First-principles data

Q: What does DFT (r2SCAN) give for Au5AgSn6 intermetallic in P-3m1, #164?
A: The calculated E_gap is 0.0 eV.

Q: What does DFT-PBEsol give for SnTiN2 in R-3m (at 15 GPa)?
A: The calculated E_gap is 0.0 eV.

Task: estimate the DFT-PBE result for ordered Ge0.7Si0.3 in R3m, #160 (at 2 gigapascals).
Answer: calculated E_gap 0.4 eV

Task: estimate the DFT (r2SCAN) result for Sr2TiPbO6 (strontium titanium lead oxide) in P4/mmm, #123.
Answer: calculated E_gap 0.7 eV

Q: What does DFT-PBE give for NaCl-type lutetium monoselenide?
A: The calculated E_gap is 0.0 eV.

Task: estimate the HSE06@PBE result for MgZn5O6 in Cm.
Answer: calculated E_gap 2.8 eV

Task: estimate the GFN1-xTB (tight binding) result for 27R-silicon carbide (-0.8% [11-20] uniaxial strain).
Answer: calculated E_gap 2.3 eV
Experiment gives unstrained SiC (4H, P63mc) a band gap of 3.2 eV (298 K).

Task: estimate the HSE06@PBE result for InNbO2Te2 in P2_1, #4 (-1% [001] uniaxial strain).
Answer: calculated E_gap 1.0 eV

Q: What does vdW-DF-C09 give for Sc2TaVO8 (scandium tantalum vanadium oxide) in I-4, #82 (under biaxial strain of -3% in the (001) plane, other dimensions fixed)?
A: The calculated E_gap is 2.5 eV.

Task: estimate the PBEsol+D3(BJ) result for Sn in Ia-3.
Answer: calculated E_gap 0.0 eV
In experiments on Sn (α (gray tin), Fd-3m), the band gap is 0.0 eV (zero-gap).

Task: estimate the DFT (r2SCAN) result for ordered Na0.5Li0.5CoO2 in Pmm2, #25.
Answer: calculated E_gap 0.2 eV

Task: estimate the DFT-PBEsol result for CoPd intermetallic in P4/mmm, #123 (spin polarization neglected).
Answer: calculated E_gap 0.0 eV
Measurements on Pd0.5Co0.5 (alloy) find a band gap of 0 eV (metallic, no gap).

Task: estimate the HSE06@PBE result for wurtzite aluminum antimonide (under biaxial strain of -2.25% in the (10-10) plane, other dimensions fixed).
Answer: calculated E_gap 1.4 eV
Experiment gives unstrained AlSb (F-43m) a band gap of 1.6 eV.

Q: What does DFT-PBEsol give for ordered TiPtGe0.5Si0.5 in Pmn2_1, #31 (+1% [010] uniaxial strain)?
A: The calculated E_gap is 0.0 eV.

Q: What does HSE06@PBE give for ordered Hf0.5Zr0.5Se2 in C2/m, #12 (+1% biaxial strain parallel to (100)) (remark: doubtful: the step to a band edge, which was taken from another method's bands, may not hold here)?
A: The calculated E_gap is 1.0 eV.

Task: estimate the DFT-PBEsol result for HfTiN2 in P-6m2 (-2% biaxial strain in the (10-10) plane).
Answer: calculated E_gap 0.0 eV